[DFT-PBE] Sr2SbNbO6 [#25]: harmonic average of the effective mass of holes over crystal directions = 0.835 m0
[PBE+D3(BJ)] VMoS2Se2 [#156], +3% biaxial (0001) strain at constant perpendicular cell length: largest atomic spin magnetic moment = 0.758 Bohr magnetons, strain energy per atom = 21.64 meV per atom, average in-plane stress (tensile positive) = 6.227 GPa
[DFT-PBEsol] hexagonal Na3P [P63/mmc]: arithmetic mean of the Voigt and Reuss shear moduli = 15.34 GPa, modulus of elasticity (Hill average) = 38.44 GPa, c11 = 51.32 GPa, c12 = 20.95 GPa, c13 = 6.83 GPa
[SevenNet-l3i5 (machine-learned potential)] BST50 [#38]: V/N = 13 Å^3/atom
[DFT-PBEsol] ZrTaNb2N4 [R-3m]: electronic density of states near the Fermi level (within about 0.2 eV) = 0.392 states/eV per atom
[DFT-PBE] Ti3CN2 [#164], (11-20) plane strained biaxially by +0.5%: strain energy per atom = 0.858 meV per atom, average in-plane stress (tensile positive) = 2.800 GPa
[DFT-PBEsol] ScLuAl2O6 [#187] (remark: without LO-TO splitting): maximum zone-center phonon frequency (no LO-TO splitting) = 815 cm-1
[DFT-PBEsol] ferrous chloride [#166], (0001) plane strained biaxially by +0.75%: calculated E_gap = 0.0 eV
[DFT-PBEsol] natroxalate (NaCO2), uniaxial strain ε = +0.5% along [010]: lattice parameter along the a axis = 3.449 angstrom, lattice parameter b = 5.290 angstrom, c-axis lattice parameter = 10.42 angstrom, mass density = 2.344 g/cm^3, average nearest-neighbour interatomic distance = 1.533 angstrom, smallest first-neighbour distance of sodium = 2.336 angstrom; vs experimental value: NaCO2 (P21/c): a = 3.479 Å (X-ray diffraction, on the paper's own axes)
[DFT-r2SCAN] Au2BiGaO4 [P-3m1], on the lattice of Ag2BiGaO4: average nearest-neighbour interatomic distance = 2.102 angstrom, mean distance between the gold site and the 2 closest atoms = 2.068 angstrom
[DFT (LDA)] TaSiC2 [#156], uniaxial strain ε = -3% along [11-20]: average lateral strain = 0.669 %
[EAM (force field)] L11 PdPt, (0001) plane strained biaxially by -2%: strain energy per atom = 14.48 meV per atom, average in-plane stress (tensile positive) = -8.012 GPa
[DFT (LDA)] Sc2CS [R3m]: formation energy = -0.9 eV atom⁻¹
[DFT-PBEsol] CsCNS [#62] (remark: doubtful): harmonic average of the effective mass of holes over crystal directions = 4.438 m0
[PET-MAD-S 1.6 (machine-learned potential)] SnCu2Ag [#166], P = 3 GPa: V/N = 15 Å^3/atom
[rev-vdW-DF2] ZnNiN2Cl2 [#38], P = 6 GPa: V/N = 14 Å^3/atom
[GFN1-xTB (tight binding)] 2H-niobium disulfide, P = 0.5 GPa (remark: doubtful: it relaxed to a cell whose proportions differ from the given one's by over 8%): V/N = 16 Å^3/atom
[DFT-PBEsol] NiCo3Mn [#160], P = 6 GPa: volumetric strain = -2.333 %
[PBE+D3(BJ)] tin monoxide [#31], uniaxial strain ε = +0.5% along [001] (remark: without LO-TO splitting): maximum zone-center phonon frequency (no LO-TO splitting) = 465 cm-1
[DFT-PBE] Co6WTa [#123], uniaxial strain ε = -1.2% along [110]: V/N = 12 Å^3/atom
[DFT-PBEsol] HfSeTe, isolated sheet: calculated E_gap = 0.0 eV
[DFT-PBE] AlNb3CN3 [#25]: V/N = 10 Å^3/atom
[SevenNet-0 (machine-learned potential)] PtNi7Ge7Si [Cm]: compression modulus = 138 GPa
[PBE+D3(BJ)] trigonal Te [P3121]: V/N = 32 Å^3/atom; vs experimental value: volume 33.94 Å³/atom (diffraction)
[rSCAN] L12 GaNi3: electronic density of states near the Fermi level (within about 0.2 eV) = 0.596 states/eV per atom, Fermi-surface average of v_F = 2.980 10⁵ m/s, spin polarization ratio near the Fermi energy = -61.91 %, largest atomic spin magnetic moment = 0.391 Bohr magnetons
[PBE+D3(BJ)] Mo3WS5Se3 [#8], (100) plane strained biaxially by -1.5%: lattice parameter along the a axis = 25.42 angstrom, lattice parameter b = 3.150 angstrom, c-axis lattice parameter = 5.452 angstrom, mass density = 6.766 g/cm^3, average nearest-neighbour interatomic distance = 2.423 angstrom, smallest first-neighbour distance of sulfur = 2.388 angstrom
[PET-MAD-S 1.6 (machine-learned potential)] AlInN2 [#123]: V/N = 11 Å^3/atom
[DFT-HSE06] antimony telluride, isolated sheet: calculated minimum direct band gap = 1.128 eV
[r2SCAN+D3(BJ)] HfWS3Te [#156]: V/N = 22 Å^3/atom
[DFT-PBEsol] ZnHg2Pd [#25]: calculated E_gap = 0.0 eV
[DFT-PBEsol] rocksalt lanthanum monoselenide: formation energy = -2.0 eV atom⁻¹; vs experimental value: formation enthalpy -2.0651 eV/atom (298 K)
[DFT-PBE] ZnCdSSe [#156], (0001) plane strained biaxially by -1%: lowest optical phonon frequency at Γ (imaginary shown as negative) = 45.89 cm-1